MgFeGe2O6 (space group C2/c)
functional: r²SCAN+U
vibrational free energy at 50 K: 74 meV atom⁻¹
vibrational free energy at 100 K: 73 meV atom⁻¹
vibrational free energy at 200 K: 65 meV atom⁻¹
vibrational free energy at 298 K: 51 meV atom⁻¹
vibrational free energy at 600 K: -27 meV atom⁻¹
vibrational free energy at 1000 K: -185 meV atom⁻¹

Sr5Bi2OS (space group P4/mmm)
functional: r²SCAN with spin–orbit coupling
remark: The undoped crystal's own electrons and holes change the coefficient by 10 μV/K or more up to 10¹⁸ per cm³ at 900 K, and the second set's often at heavier doping and lower temperature too. Those values hang on the gap, and on giving electrons and holes the same relaxation time. r2SCAN usually makes a gap too narrow. HSE06 gives these bands a gap of 0.90 eV
intrinsic σ/τ at 600 K: 0.0029 ×10¹⁸ per Ω m s
intrinsic σ/τ at 900 K: 0.054 ×10¹⁸ per Ω m s

triclinic Hf2ON2 (space group P1)
functional: DFT-r2SCAN
remark: signs depend on the cell's orientation
e11 component of the piezoelectric stress tensor: 0.23 C m⁻²
e12 component of the piezoelectric stress tensor: -0.11 C m⁻²
e13 component of the piezoelectric stress tensor: -0.01 C m⁻²
e14 component of the piezoelectric stress tensor: 0.02 C m⁻²
e15 component of the piezoelectric stress tensor: 0.01 C m⁻²
e16 component of the piezoelectric stress tensor: 0.08 C m⁻²

monoclinic Cr2CoSe3S (space group Cm), 600 K
functional: DFT-r2SCAN
grain-interior phonon thermal conductivity parallel to a at 100 nm grain size: 1.1 W/(m·K)
lattice thermal conductivity along the b axis within a single 100 nm grain: 1.9 W/(m·K)
c-axis κ_ph within one 100 nm crystallite: 1.5 W/(m·K)

hexagonal BiAgCa (space group P63mc), p-type transport
functional: r²SCAN with spin–orbit coupling
remark: The undoped crystal's own electrons and holes change the coefficient by 10 μV/K or more up to 10²⁰ per cm³ at 300 K, up to 10²⁰ at 600 K and up to 10²⁰ at 900 K, and the second set's often at heavier doping and lower temperature too. Those values, of which some even have their sign reversed, hang on the overlap, and on giving electrons and holes the same relaxation time. r2SCAN can close a real gap. HSE06 gives these bands no gap
thermopower at 600 K for a doping level of 1e+18 cm⁻³: -61 uV/K
thermopower at 600 K for a doping level of 1e+19 cm⁻³: -56 uV/K
thermopower at 600 K for a doping level of 1e+20 cm⁻³: 1 uV/K

tetragonal Nb7BaO9 (space group P4/mmm)
functional: DFT-r2SCAN
atomic volume: 13 Å3/atom
observed: volume = 12.86 Å³/atom (diffraction)

rhombohedral ordered In0.25Al0.75BO3 (space group R32), 300 K
functional: DFT-r2SCAN
lattice thermal conductivity along the a axis: 9.9 W/(m·K)
b-axis lattice thermal conductivity: 9.9 W/(m·K)
phonon thermal conductivity parallel to c: 11 W/(m·K)

trigonal Sn2MnY6S14 (space group P3)
functional: DFT-r2SCAN
one-dimensional r.m.s. amplitude of vibration of yttrium atoms at 0 K: 0.043 Å
one-dimensional r.m.s. amplitude of vibration of manganese atoms at 0 K: 0.050 Å
one-dimensional r.m.s. amplitude of vibration of tin atoms at 0 K: 0.038 Å
one-dimensional r.m.s. amplitude of vibration of sulfur atoms at 0 K: 0.052 Å

rhombohedral Sn2Ru3Ta2 (space group R3m), electron transport
functional: HSE06 with spin–orbit coupling
thermopower at 900 K for a doping level of 1e+18 cm⁻³: -409 uV/K
thermopower at 900 K for a doping level of 1e+19 cm⁻³: -414 uV/K
thermopower at 900 K for a doping level of 1e+20 cm⁻³: -229 uV/K
thermopower at 900 K for a doping level of 1e+21 cm⁻³: -90 uV/K

Ba7Cl2F12 (space group P-6), at 300 K
functional: DFT-r2SCAN
cutoff frequency for 50% of the phonon heat transport in 100 nm grains: 41 cm^-1
cutoff frequency for 90% of the phonon heat transport in 100 nm grains: 112 cm^-1

AlAsO3 (space group R-3)
functional: DFT-HSE06
ε_∞: 3.24
refractive index n: 1.80
birefringence magnitude: 0.115
below-gap reflectance: 0.082
electronic polarizability volume: 6.30 Å³ per formula unit

monoclinic As2P (space group C2/m)
functional: r²SCAN and r²SCAN+rVV10
ε_∞: 9.90
ionic dielectric constant: 0.14
refractive index n: 3.15
birefringence magnitude: 0.652
below-gap reflectance: 0.268
electronic polarizability volume: 13.8 Å³ per formula unit

monoclinic La2O4 (space group C2/m)
functional: DFT-r2SCAN
minimum O–O interatomic distance: 1.48 Å
La–O nearest-neighbor distance: 2.41 Å

MnP-type molybdenum monoarsenide
functional: DFT-r2SCAN
Mo–As nearest-neighbor distance: 2.54 Å

monoclinic CuCaTeO5 (space group C2/c)
functional: DFT-r2SCAN
remark: has imaginary modes; without LO-TO splitting
highest Γ-point phonon frequency: 772 cm^-1

tetragonal tin difluoride
functional: DFT-r2SCAN
α_e: 4.17
binding energy of the electron polaron: 166 meV
polaron mass for electrons: 2.1 m0
Frohlich coupling strength for holes: 5.76
averaged LO-phonon energy E_LO: 37 meV